DFT results

| Formula | Symmetry | Case | Functional | Remark | Computed bandgap energy [eV] | experiment |
|---|---|---|---|---|---|---|
| RbBe₂BO₃F₂ | R32 | -3% uniaxial strain along [0001] | mBJ | - | 9.88 | unstrained RbBe2BO3F2 (R32): optical gap 7.75 eV (UV absorption edge) |
| CrSBr | - | sheet, -1.2% uniaxial strain in its plane, at right angles to a shortest lattice vector | r2SCAN | doubtful | 1.06 | - |
| La₄Zr₃O₁₂ | R3̄ | +0.8% biaxial strain in the (10-10) plane | PBE | - | 3.97 | - |
| ScYGaN3 | C2/c | on the lattice of ScInGaN3 | PBE | - | 0.60 | - |
| MnCoTe₂ | Pmma | -3% biaxial strain in the (001) plane | WC | - | 0.00 | - |
| wurtzite InN | P6₃mc | - | r2SCAN+D3(BJ) | doubtful: the gap is so narrow that the bands may be crossed or inverted | 0.10 | band gap 0.7 eV (300 K, direct) |
| In2GaAsSb2 | Pm | - | PBEsol+D3(BJ) | - | 0.00 | - |
| Na₂Al₂SiSn | P4mm | - | revTPSS | - | 0.00 | - |
| Sn2ZnH6 | I4/mmm | - | PBEsol | - | 0.00 | - |
| Li₃LaBi₂ | P3̄m1 | -2% biaxial strain in the (0001) plane | revPBE | doubtful: the gap is so narrow that the bands may be crossed or inverted | 0.08 | - |
| trigonal Te | P3221 | - | GW (G0W0@PBE) | - | 0.42 | band gap 0.33 eV (0 K) |
| O3-KCrS₂ | - | -3.6% biaxial strain in the (0001) plane | PBEsol | - | 0.62 | - |
| Cd₂SeS | P4̄m2 | - | PBE0@PBE | - | 2.36 | - |
| GeBiSbS4 | I-4m2 | - | vdW-DF-cx | - | 0.00 | - |
| zinc blende GaAs | - | - | PBE0@PBE | - | 1.52 | band gap 1.42 eV (296 K, photoluminescence peak) |
| Cd₃ZnTe₂Se₂ | Amm2 | -3.6% uniaxial strain along [001] | GLLB-SC | - | 1.17 | - |
| Ga2AlN3 | P3m1 | - | HSE06@PBE | - | 3.91 | Ga2AlN3 (alloy, P63mc): band gap 4.09 eV (film, photoluminescence peak) |
| SnPb₄Ge₅ | I4̄ | - | rSCAN | - | 0.00 | - |
| PbSi₅C₄Ge₂ | P3m1 | - | r2SCAN | - | 0.00 | - |
| h-BN | - | at 1 GPa | LDA (VWN) | - | 3.23 | BN (hexagonal, P63/mmc) at ambient pressure: band gap 5.8 eV (direct) |
| Fe₂PtNi₉ | P4/mmm | +1% uniaxial strain along [100] | PBE | - | 0.00 | - |
| SnGeO₄ | I4̄m2 | - | HSE06@PBE | - | 2.65 | - |
| MnFe3 | Pmm2 | +0.8% biaxial strain in the (010) plane | PW91 | - | 0.00 | - |
| SnGeSi₆O₁₆ | C2 | - | PBE+D3(BJ) | - | 3.99 | - |